DFT results

At the TPSS level, Fe<sub>2</sub>PtNi<sub>9</sub> in Cmmm shows a magnetization M of 0.98 μ_B/atom.

At the PBE+D3(BJ) level, Hf3S4Se2 in P-3m1 (+1% biaxial strain in the (0001) plane) (remark: without LO-TO splitting) shows a top zone-centre optical mode of 320 cm⁻¹.

According to MACE-MPA-0 (machine-learned potential), MgZr<sub>2</sub>O<sub>5</sub> in Cmcm has a lowest q = 0 optical phonon frequency ν<sub>opt</sub> (minus sign if imaginary) of 71.10 cm⁻¹.

At the DFT (PBE) level, orthorhombic SrNbO<sub>3</sub> shows an electronic density of states near the Fermi level (within about 0.4 eV) of 0.272 states/eV per atom.

According to DFT (PBEsol), a sheet of Nb2WMoS6Se2 has a calculated VBM–CBM gap of 0.00 eV.

In the lab, TiO2 (anatase, I41/amd) shows a hole mass of 0.8 m_e (298 K). At the DFT (PBE) level, baddeleyite titanium dioxide (remark: doubtful) shows a hole conductivity effective mass (directional harmonic mean) of 2.520 m_e.

As measured, unstrained BaTiO3 (Amm2) has a volume of 12.87 Å³/atom (diffraction). At the PET-MAD-S 1.6 (machine-learned potential) level, orthorhombic perovskite barium titanate (uniaxial [100] strain of -1.6%) shows a volume per atom of 13.0 Å³/atom.

As measured, PbSe (Fm-3m) has a bulk modulus of 54 GPa (clausthalite). At the DFT (LDA) level, rock-salt lead selenide shows a bulk modulus B<sub>0</sub> of 59 GPa.

According to DFT (PBEsol), Sn<sub>5</sub>C<sub>7</sub>Si<sub>4</sub> in P3m1 has an electronic density of states near the Fermi level (within about 0.4 eV) of 0.273 states/eV per atom.

When YbSe (Fm-3m) is measured, the volume is 22.67 Å³/atom (diffraction). According to DFT (r2SCAN), rock-salt ytterbium monoselenide in Fm-3m has a volume per atom of 24.7 Å³/atom.

In the lab, unstrained Cu2O (Pn-3m) shows an electron mass of 1 m_e. At the DFT (PBE) level, Cu2O in Pn-3m (+1.5% shear strain between [001] and [110]) shows a CBM effective mass of 0.92 m_e.

At the MACE-MPA-0 (machine-learned potential) level, W<sub>2</sub>MoN<sub>3</sub> in R32 (R32 configuration, 42% heteroatomic pairs) shows a formation energy per atom of -0.31 eV/atom.

At the DFT (LDA) level, orthorhombic perovskite rubidium niobate (remark: doubtful: it includes the strain energy of another functional's geometry) shows a formation energy per atom of -2.83 eV/atom.

When InBi (P4/nmm) is measured, the volume is 29.88 Å³/atom (diffraction). According to MACE-MPA-0 (machine-learned potential), wurtzite indium bismuthide has a volume per atom of 39.3 Å³/atom.

At the rSCAN level, WVSb2 in P-6m2 shows an electronic density of states near the Fermi level (within about 0.2 eV) of 0.392 states/eV per atom, an avg. Fermi velocity v<sub>F</sub> of 3.800 10⁵ m/s, a spin polarisation near the Fermi level of 36.49 % and a highest spin magnetic moment among all atomic sites of 1.186 Bohr magnetons.

At the PW91 level, Sr2SnTiO6 in P4/mmm shows a calculated VBM–CBM gap of 1.96 eV.

At the DFT (PBEsol) level, CoNi<sub>2</sub>Si<sub>6</sub> in Immm shows an electronic density of states near the Fermi level (within about 0.2 eV) of 0.147 states/eV per atom.

When LiH2OI (phase not stated) is measured, the density is 3.13 g/cm³. At the DFT (PBEsol) level, LiH<sub>2</sub>OI in Cmcm shows a ρ of 3.419 g/cc, a mean NN distance of 1.515 Å, a lattice parameter a of 8.662 Å, a lattice constant b of 8.325 Å, a c-axis lattice parameter of 8.182 Å and an average I-site bond length (2 nearest neighbors) of 2.540 Å.

According to DFT (r2SCAN), HfN in P63/mmc (-1% biaxial strain in the (0001) plane) (remark: doubtful) has an avg. Fermi velocity v<sub>F</sub> of 5.010 10⁵ m/s.

At the PET-OMat-S (machine-learned potential) level, CoPdSi<sub>2</sub> in P2<sub>1</sub> (uniaxial [010] strain of +3%) shows an energy difference ΔE with respect to the unstrained lattice of 3.834 meV per atom and a uniaxial stress (tension positive) of 2.954 GPa.

According to DFT (r2SCAN), Y<sub>3</sub>InN<sub>4</sub> in R-3m (uniaxial [0001] strain of -1.6%) has an average strain perpendicular to the loading direction of 0.342 %.

According to MACE-MPA-0 (machine-learned potential), La<sub>4</sub>Zr<sub>3</sub>O<sub>12</sub> in R-3 ((0001) in-plane biaxial strain of -1%) has a volume per atom of 14.0 Å³/atom.

At the DFT (LDA) level, Mo<sub>3</sub>Mn<sub>3</sub>IrPd in Pm shows a ρ of 11.93 g/cc, a mean NN distance of 2.513 Å, a lattice parameter a of 5.340 Å, a lattice constant b of 4.203 Å, a c-axis lattice parameter of 5.347 Å and a β (conventional cell) of 119.4 °.

According to HSEsol, TiSi2-type RuAl<sub>2</sub> has a calculated min. direct gap of 1.734 eV.

At the PBE+D3(BJ)-ATM level, rutile molybdenum dioxide shows a magnetization M of 0.66 μ_B/atom.

According to HSE03, BiTaSe4 in I41/a has a calculated min. direct gap of 0.883 eV.

At the GLLB-SC level, ordered Ga<sub>0.5</sub>Al<sub>0.5</sub>N in P3m1 (uniaxial [0001] strain of +1.5%) shows a hole conductivity effective mass (directional harmonic mean) of 0.732 m_e.

According to DFT (PBEsol), C<sub>3</sub>Si<sub>5</sub> in Pmm2 has an electronic density of states near the Fermi level (within about 0.2 eV) of 0.245 states/eV per atom.

Experimentally, GeO2 (P42/mnm) has a band gap of 4.68 eV (rutile, 10 K, optical absorption). At the hybrid DFT (HSE06) level, argutite (germanium dioxide) shows a calculated VBM–CBM gap of 3.08 eV.

At the DFT (PBE) level, MgCdZn2S4 in Pm (-1.5% biaxial strain in the (001) plane) shows a lattice parameter a of 5.529 Å, a lattice constant b of 3.908 Å, a c-axis lattice parameter of 8.095 Å, a ρ of 3.757 g/cc, a mean NN distance of 2.385 Å and a shortest Cd–X distance (X in the first shell) of 2.534 Å.

At the DFT (PBEsol) level, RhCo in Pm-3m shows a ρ of 10.77 g/cc, a mean NN distance of 2.530 Å, a lattice parameter a of 2.922 Å and a smallest separation between any rhodium atom and another atom of 2.530 Å.

At the PBE+U level, Ag<sub>3</sub>Fe<sub>3</sub>CrO<sub>8</sub> in C2/m shows a magnetization M of 0.11 μ_B/atom.